[r2SCAN] BaMg2(PO4)2 (P321): atomic volume = 15.3 A^3/atom
[r2SCAN] U4BC4 (I4/mmm): atomic volume = 14.3 A^3/atom
[r2SCAN] BaSrTh2O6 (R3): atomic volume = 17.9 A^3/atom
[r2SCAN+U+rVV10] Mn2O3 (P21/c): atomic volume = 10.4 A^3/atom; vs measured: Mn2O3 (Ia-3): volume = 10.45 Å³/atom (diffraction)
[r2SCAN] Li3Cr2Os3O12 (R3): atomic volume = 9.8 A^3/atom
[r2SCAN+U] AgFe2F3 (C2): atomic volume = 22.1 A^3/atom
[r2SCAN] Rb7CuF9 (P4/mmm): atomic volume = 20.2 A^3/atom
[r2SCAN+rVV10] PbAu2S2 (C2/c): atomic volume = 24.1 A^3/atom
[r2SCAN] TiNbGa (P63/mmc): atomic volume = 16.3 A^3/atom
[r2SCAN+U] NaLiV2O6 (C2/c): atomic volume = 12.5 A^3/atom; vs measured: volume = 13.27 Å³/atom (diffraction)
[r2SCAN+rVV10] Cs2CdPdCl6 (I4/mmm): atomic volume = 28.1 A^3/atom
[r2SCAN+U] Cs2NiPdF6 (Fm-3m): atomic volume = 15.6 A^3/atom
[r2SCAN] CdGeO3 (C2/c): atomic volume = 13.0 A^3/atom; vs measured: volume = 13.41 Å³/atom (diffraction)
[r2SCAN] NdCo2Ge2 (I4/mmm): atomic volume = 16.6 A^3/atom
[r2SCAN] Ba2TaCu3P4 (P42/nnm): atomic volume = 20.6 A^3/atom
[PBE] CaBe2Ge2-type SrPt2As2: atomic volume = 20.5 A^3/atom
[r2SCAN] Cs2SiF6 (P-3m1): atomic volume = 18.8 A^3/atom; vs measured: Cs2SiF6 (Fm-3m): volume = 19.52 Å³/atom (diffraction)
[r2SCAN+rVV10] Ag2HgSnS4 (I-4): atomic volume = 24.4 A^3/atom
[HSEsol] KAu3S2 (R-3m): atomic volume = 28.5 A^3/atom
[r2SCAN] Eu3HF5 (Imm2): atomic volume = 16.1 A^3/atom
[r2SCAN] LiCoFe4O8 (R3m): atomic volume = 9.8 A^3/atom
[r2SCAN+U] CuMnMoO5 (C2/c): atomic volume = 13.1 A^3/atom
[PBE] Gd4Mg3Au9 (Pm-3m): atomic volume = 21.3 A^3/atom
[PBE] Th3MnAl3Ge2 (P-62m): atomic volume = 21.4 A^3/atom